Computed values

Measurements on Ti2O3 (R-3c) find a volume of 10.44 Å³/atom (diffraction).
Q: What does HSE06 give for corundum-type titanium sesquioxide?
A: The volume per atom is 10.5 A^3/atom.

Task: estimate the r²SCAN+rVV10 result for BiCrBPTe6 (space group P1).
Answer: volume per atom 30.4 A^3/atom